Calculated properties

[r2SCAN] trigonal Ga2Ru3Sc [P-3m1, no. 164]: volume = 14.3 Å³ per atom
[r2SCAN+rVV10] monoclinic Bi2Au2Ba [P2_1/m, no. 11]: interband ε2 (0.5 eV) = 38, interband ε2 (0.75 eV) = 27, interband ε2 (1 eV) = 20, interband ε2 (1.25 eV) = 20, interband ε2 (1.5 eV) = 23, interband ε2 (2 eV) = 16
[r2SCAN+U+rVV10] tetragonal MoRb2IBr5 [I4mm, no. 107]: volume = 33.6 Å³ per atom
[r2SCAN+U] monoclinic Co3Cs2F8 [C2/m, no. 12]: calculated least direct gap = 3.69 eV
[r2SCAN] ThFe2Ge2 [I4/mmm]: reflectance (450 nm) = 45 %, reflectance (550 nm) = 48 %, reflectance (633 nm) = 53 %, reflectance (650 nm) = 53 %
[r2SCAN] rhombohedral NbTa6 [R-3, no. 148]: resistivity times mean free path along worst axis = 5.48 ×10⁻¹⁶ Ω m²
[r2SCAN+rVV10] monoclinic VRb2Se3 [C2/m, no. 12]: electrons per atom (filled shells, Rb 4p) = 6.0, band centre from the valence band top (filled shells, Rb 4p) = -11.11 eV, electrons per atom (filled shells, V 3d) = 3.8, band centre from the valence band top (filled shells, V 3d) = -2.22 eV, electrons per atom (filled shells, Se 4p) = 4.8, band centre from the valence band top (filled shells, Se 4p) = -2.37 eV
[r2SCAN] AgCo2Te4 [Fd-3m]: field gradient's asymmetry (Te) = 0.00
[r2SCAN] TiMoN [P4/nmm]: reflectance (450 nm) = 54 %, reflectance (550 nm) = 60 %, reflectance (633 nm) = 57 %, reflectance (650 nm) = 56 %
[r2SCAN] rhombohedral IrCdF6 [R-3, no. 148]: bulk over shear modulus = 2.19, longitudinal sound speed = 2.75 km/s, transverse sound speed = 1.46 km/s, mean sound speed = 1.63 km/s, Debye temperature = 202 K, minimum lattice thermal conductivity = 0.54 W/(m K)
[r2SCAN] orthorhombic Ag4LaCa [Imm2, no. 44]: absorption of a small sphere in water (400 to 700 nm) = 31 μm²/μm³, absorption of a small sphere in water (700 to 1350 nm) = 5.1 μm²/μm³
[r2SCAN] PrCuS2 [P21/c]: mean Bader basin volume (Pr) = 19.1 Å³, mean Bader basin volume (Cu) = 13.1 Å³, mean Bader basin volume (S) = 24.6 Å³
[r2SCAN] cubic Ca2N (dicalcium nitride) [Fd-3m, no. 227]: reflectance (450 nm) = 19 %, reflectance (550 nm) = 22 %, reflectance (633 nm) = 14 %, reflectance (650 nm) = 12 %
[r2SCAN+rVV10 shifted to the HSE06 gap] tetragonal Ag2BaCl8 [I422, no. 97]: calculated onset above band gap = 0.28 eV, onset of direct absorption at 10 per μm = 2.04 eV, direct absorption at 589 nm = 12 per μm, efficiency of an ideal solar cell 0.5 μm thick by direct absorption = 20.8 %
[r2SCAN+SOC] orthorhombic PdRhCoTa [Pmmm, no. 47]: magnetic anisotropy constant = 0.94 MJ/m³, magnetic anisotropy energy = 0.33 meV per magnetic atom
[r2SCAN+rVV10] orthorhombic C6H10O [P2_12_12_1, no. 19]: nearest neighbours (C–H) = 1.09 Å, nearest neighbours (C–O) = 1.22 Å
[r2SCAN] YAu3Ga3 [P21/m]: width of hyperbolic range = 0.00 eV, mean interband ε2 from 800 to 2500 nm = 46
[r2SCAN] orthorhombic TiCu2SrS4 [I222, no. 23]: field gradient Vzz (Sr) = 2.69 ×10²¹ V/m², field gradient's asymmetry (Sr) = 0.55, quadrupole coupling size (Sr) = 19.8 MHz, highest NQR line (Sr) = 3.22 MHz, field gradient Vzz (Cu) = -7.96 ×10²¹ V/m², field gradient's asymmetry (Cu) = 0.06
[r2SCAN+U shifted to the HSE06 gap] Cu3V2F12·12H2O [P-1]: onset of direct absorption at 1 per μm = 3.40 eV, calculated onset above band gap = 0.44 eV, onset of direct absorption at 10 per μm = 6.40 eV, direct absorption at 589 nm = 0.00 per μm, efficiency of an ideal solar cell 0.5 μm thick by direct absorption = 1.8 %
[r2SCAN+rVV10] monoclinic C12H10CoN6O6 [P2_1/c, no. 14]: mean electron effective mass = 3.30 electron masses
[HSE06] orthorhombic Dy2Se3 (dysprosium(III) selenide) [Pnma, no. 62] (remark: 4f levels left out): calculated least direct gap = 0.99 eV
[r2SCAN+rVV10] monoclinic NaNbCl6 (sodium hexachloroniobate) [P2_1/c, no. 14]: elastic constant (C46) = 0.3 GPa
[r2SCAN+U] trigonal TiFeSbO6 [P-31c, no. 163]: Curie Weiss temperature = -63 K
[r2SCAN] hexagonal PdZr3Sc3Te2 [P-62m, no. 189]: interband ε2 (0.5 eV) = 36, interband ε2 (0.75 eV) = 40, interband ε2 (1 eV) = 36, interband ε2 (1.25 eV) = 35, interband ε2 (1.5 eV) = 22, interband ε2 (2 eV) = 15
[r2SCAN] LaPdAu3 [P21/m]: electrons per atom (filled shells, La 5d) = 2.1, band centre from the Fermi level (filled shells, La 5d) = -3.11 eV, electrons per atom (filled shells, La 4f) = 0.2, band centre from the Fermi level (filled shells, La 4f) = -2.71 eV, electrons per atom (filled shells, Pd 4d) = 9.3, band centre from the Fermi level (filled shells, Pd 4d) = -2.92 eV
[r2SCAN] Mg14NbSb [Amm2]: quadrupole coupling size (Sb) = 123 MHz, highest NQR line (Sb) = 36.6 MHz
[r2SCAN] tetragonal Ni3CuSe4 [P-4m2, no. 115]: net magnetic moment = 0.00 μB per atom
[r2SCAN] cubic Fe6Y12Sb [Im-3, no. 204]: net magnetic moment = 0.47 μB per atom
[r2SCAN] monoclinic AuNiLa2 [P2_1/m, no. 11]: electrons per atom (filled shells, Au 5d) = 9.5, band centre from the Fermi level (filled shells, Au 5d) = -5.19 eV
[r2SCAN] hexagonal AuAgPd3Sr [P-6m2, no. 187]: permittivity at 633 nm (ε1) = -3.7, permittivity at 633 nm (ε2) = 19
[r2SCAN+rVV10] monoclinic Sc3Ca2Sb4 [P2_1/c, no. 14]: elastic constant (C44) = 36.7 GPa, elastic constant (C55) = 35.7 GPa, elastic constant (C66) = 43.4 GPa, elastic constant (C15) = 10.4 GPa, elastic constant (C25) = -1.6 GPa, elastic constant (C35) = 8.9 GPa
[HSE06] columbite-type zinc metavanadate: calculated least direct gap = 3.54 eV, calculated band gap with spin-orbit coupling = 3.51 eV [expt.: ZnV2O6 (C2/m): smallest direct gap 2.6 eV (powder, diffuse reflectance), band gap 2.09 eV (powder, diffuse reflectance)]